When zirconium diselenide (space group Pa-3) is calculated with LDA (remark: doubtful: it includes the strain energy of another functional's geometry), the energy relative to the P42/nmc structure is 43.55 meV/atom.
When GeSi7 (space group P-43m) is calculated with GW (G0W0 from PBEsol), the calculated band gap is 0.88 eV.
We ran r2SCAN on a 2D slab of GeBi₂Te₄ (ε_biax = +1.5% in plane) (remark: doubtful) and found that its ionization energy is 5.54 eV.
We ran LDA on fcc nickel and found that its density of states within about 0.2 eV of the Fermi level is 1.687 states/eV per atom, its mean Fermi velocity is 2.813 10⁵ m/s, its spin polarisation near the Fermi level is -78.86 % and its largest spin moment on one atom is 0.639 μB. Experimentally, it has an ordered moment of 0.6 μB (for Ni, reduced to saturation at 0 K).
We ran PBE on CoNiSi₄ (space group P4/mmm) and found that its density of states within about 0.2 eV of the Fermi level is 0.199 states/eV per atom.
When Au₂AgSn (space group P-6m2) is calculated with PET-OMAD-S (machine-learned potential), the elastic constant C11 is 85.13 GPa, the elastic constant C12 is 88.37 GPa, the elastic constant C13 is 76.20 GPa, the elastic constant C33 is 159.5 GPa and the elastic constant C44 is 29.83 GPa.
We ran PBEsol on Ba₂ScNbO₆ (space group P4/mmm) ((001)-plane biaxial strain: -3%, cell clamped out of plane) and found that its calculated smallest direct gap is 0.545 eV.
When CoNiSi₂As₂ (space group R3m) ([1-100]–[11-20] shear strain: +3.6%) is calculated with PBE, the density of states within about 0.2 eV of the Fermi level is 0.457 states/eV per atom, the energy relative to the unstrained cell is 1.375 meV/atom and the shear stress is 0.804 GPa.
We ran Stillinger-Weber (force field) on Cd6S3SeTe2 (space group P3m1) (-0.75% uniaxial strain along [11-20]) and found that its volume is 28.0 Å³ per atom.
We ran rev-vdW-DF2 on HfTa₂ZrSi₄ (space group Pmm2) (biaxially strained by -2% in the (001) plane) and found that its volume is 17.1 Å³ per atom.
We ran PBEsol on Rb2Ca2AsSb (space group P4mm) (+0.5% biaxial strain in the (001) plane) (remark: without LO-TO splitting) and found that its highest zone-center phonon is 206 cm⁻¹.
We ran PBE on ZrSSe (space group Imma) (lattice parameters set to SnSSe values) and found that its mean distance to the nearest neighbour is 2.631 Å and its mean distance from the Zr site to its 6 nearest neighbours is 2.654 Å.
We ran PBE on TaRuIrCo (space group Pmmm) (+3.6% uniaxial strain along [010], other dimensions held) and found that its density of states within about 0.2 eV of the Fermi level is 0.914 states/eV per atom, its mean Fermi velocity is 3.649 10⁵ m/s, its energy relative to the unstrained cell is 21.91 meV/atom and its uniaxial stress, positive in tension is 13.44 GPa.
When γ-tin nitride is calculated with r2SCAN+D3(BJ), the birefringence (extraordinary less ordinary index) is 0.000.
When GaScAl₂O₆ (space group R3) (biaxially strained by -1.5% in the (0001) plane) is calculated with PET-MAD-S 1.6+D3(BJ) (machine-learned potential), the energy relative to the unstrained cell is 6.816 meV/atom and the mean in-plane stress, positive in tension is -7.791 GPa.
When La2MoFeGe2 (space group P-4m2) is calculated with SevenNet-0 (machine-learned potential) (remark: doubtful: it relaxed to a cell whose proportions differ from the given one's by over 8%), the bulk modulus is 61 GPa.
We ran LDA on Ga₇P₆As (space group R3m) (remark: without LO-TO splitting) and found that its highest zone-center phonon is 393 cm⁻¹.
When alpha-LiSiNO (uniaxial ε_[010] = -3.6%, ε⊥ = 0) is calculated with PBE, the hole mass (harmonic mean over directions) is 2.266 m_e, the energy relative to the unstrained cell is 7.217 meV/atom and the uniaxial stress, positive in tension is -6.580 GPa.
When TaWSSe₃ (space group P3m1) (biaxially strained by +0.75% in the (0001) plane) is calculated with r2SCAN+rVV10, the density of states within about 0.2 eV of the Fermi level is 0.414 states/eV per atom.
We ran MACE-MPA-0+D3(BJ) (machine-learned potential) on In₂GaAlO₆ (space group R3) and found that its volume is 10.8 Å³ per atom.
We ran r2SCAN on GaB₂Sb₃ (space group P3m1) and found that its formation energy is 0.30 eV per atom.
When ScGaAl₂N₄ (space group P3m1) ((0001)-plane biaxial strain: +1.5%, cell clamped out of plane) is calculated with PBEsol, the mean distance to the nearest neighbour is 1.943 Å, the shortest distance from Ga to its first shell of neighbours is 1.979 Å and the longest distance from Ga to its first shell of neighbours is 1.982 Å.
When MnFePtNi (space group Pmmm) (biaxially strained by +2.4% in the (010) plane) is calculated with LAK, the calculated band gap is 0.00 eV.
When K4SbTaO6 (space group P3) is calculated with r2SCAN (remark: doubtful), the hole mass (harmonic mean over directions) is 5.785 m_e.